Simulation summary

| Compound | Space group | Theory | Remark | Result | expt. |
|---|---|---|---|---|---|
| Pr3Al3V2O12 (praseodymium aluminum vanadium oxide) | Ia-3d | HSE | 4f levels left out | calculated minimum direct band gap 3.17 eV | - |
| SiO2 | C2/m | HSE | - | calculated minimum direct band gap 7.15 eV | SiO2 (P42/mnm): optical gap 8.75 eV (single crystal, 290 K, optical absorption threshold) |
| BaNiAs2O7 | P21/c | r2SCAN+U | - | calculated minimum direct band gap 3.66 eV | - |
| SrAl2Si2C4 | P4/m | r2SCANh | - | calculated minimum direct band gap 1.76 eV; calculated fundamental gap including spin–orbit effects 1.72 eV; mass density 3.79 g cm⁻³; energy relative to competing phases 44 meV per atom | - |
| AgCuAuTaTe4 | P-42m | HSE | - | calculated minimum direct band gap 1.71 eV; calculated fundamental gap including spin–orbit effects 1.36 eV | - |
| CsSiTe2 | C2/m | HSE | - | calculated minimum direct band gap 1.82 eV; calculated fundamental gap including spin–orbit effects 1.44 eV | - |
| RbLiCuAlSnS5 | P2221 | HSE | - | calculated minimum direct band gap 2.69 eV; mass density 3.38 g cm⁻³; energy relative to competing phases 41 meV per atom | - |
| kyawthuite (BiSbO4) | - | HSE | - | calculated minimum direct band gap 4.39 eV; mass density 8.25 g cm⁻³; energy relative to competing phases -67 meV per atom | - |
| VMnFeSi (vanadium manganese iron silicide) | F-43m | r2SCANh | - | calculated minimum direct band gap 0.75 eV; mass density 7.34 g cm⁻³; energy relative to competing phases 157 meV per atom | - |
| Nb2O5 (niobium oxide) | C2/c | HSE | - | calculated minimum direct band gap 4.41 eV | Nb2O5 (orthorhombic, Pbam): band gap 3.5 eV |
| Al2O3 (aluminum oxide) | Pbcn | HSE | - | calculated minimum direct band gap 7.50 eV | Al2O3 (α (sapphire), R-3c): band gap 8.8 eV |
| Ti-W-Fe-Al compound TiWFe4Al2 | P4/mmm | r2SCANh | - | calculated minimum direct band gap 0.98 eV; calculated fundamental gap including spin–orbit effects 0.68 eV; mass density 8.85 g cm⁻³; energy relative to competing phases 138 meV per atom | - |
| SiSe2 | P-3m1 | HSE | - | calculated minimum direct band gap 1.78 eV; calculated fundamental gap including spin–orbit effects 0.96 eV | SiSe2 (phase not stated): band gap 2.4 eV |
| Sr2Bi2O7 | Imma | HSE | - | calculated minimum direct band gap 1.80 eV | - |
| zinc-blende GeC | F-43m | HSE | - | calculated minimum direct band gap 4.59 eV; calculated fundamental gap including spin–orbit effects 2.37 eV; mass density 5.93 g cm⁻³; energy relative to competing phases 385 meV per atom | - |
| Cu3Ta4O12 (copper tantalum oxide) | Immm | HSE | - | calculated minimum direct band gap 0.89 eV; mass density 8.46 g cm⁻³; energy relative to competing phases 47 meV per atom | - |
| (NH4)3Zn5In2F15 | C2 | HSE | - | calculated minimum direct band gap 4.81 eV; calculated fundamental gap including spin–orbit effects 4.35 eV | - |
| Ag5Hf2F13 (silver hafnium fluoride) | P1 | HSE | - | calculated minimum direct band gap 2.72 eV; calculated fundamental gap including spin–orbit effects 2.65 eV | - |
| WS2 (tungsten sulfide) | P-6m2 | HSE06+D3 | - | calculated minimum direct band gap 2.49 eV; calculated fundamental gap including spin–orbit effects 1.62 eV; mass density 7.47 g cm⁻³; energy relative to competing phases 46 meV per atom | WS2 (P-6m2): optical gap 2.0 eV (film, 1 layer, photoluminescence); WS2 (phase not stated): smallest direct gap 1.93 eV (single crystal, 5 K, exciton transition at K point, optical absorption); WS2 (tungstenite, hexagonal, P63/mmc): density 7.733 g/cm³ (299 K, X-ray cell volume) |
| InTeS | P21/c | HSE | - | calculated minimum direct band gap 1.04 eV | - |
| LiYF4 (lithium yttrium fluoride) | Ia-3d | HSE | - | calculated minimum direct band gap 8.97 eV | LiYF4 (I41/a): optical gap 10.7 eV (single crystal, reflection spectra) |
| CaAgN (calcium silver nitride) | I4/mmm | r2SCANh | - | calculated minimum direct band gap 1.70 eV; calculated fundamental gap including spin–orbit effects 0.65 eV; mass density 4.88 g cm⁻³; energy relative to competing phases 109 meV per atom | - |
| Mg5Zn3Ta4O18 | P3 | HSE | - | calculated minimum direct band gap 5.43 eV; calculated fundamental gap including spin–orbit effects 5.39 eV | - |
| TlAgZn2Se4 (thallium silver zinc selenide) | I-42m | r2SCANh | - | calculated minimum direct band gap 0.92 eV; calculated fundamental gap including spin–orbit effects 0.83 eV; mass density 6.14 g cm⁻³; energy relative to competing phases 20 meV per atom | - |